How well do first-principles methods describe Ru7B3 (P63mc)?

### Density
| source | value | notes |
|---|---|---|
| DFT-PBEsol | 10.99 g/cm³ | calculated |
| DFT (r2SCAN) | 10.84 g/cm³ | calculated |
| DFT-PBE | 10.66 g/cm³ | calculated |
| DFT (LDA) | 11.18 g/cm³ | calculated |
| experiment | 10.789 g/cm³ | X-ray |

### Band gap
| source | value | notes |
|---|---|---|
| DFT-PBEsol | 0.00 eV | calculated |
| DFT (LDA) | 0.00 eV | calculated |
| DFT-PBE | 0.00 eV | calculated |
| TPSS | 0.00 eV | calculated |
| WC | 0.00 eV | calculated |
| DFT (r2SCAN) | 0.00 eV | calculated |
| experiment | 0 eV | a metal, no gap |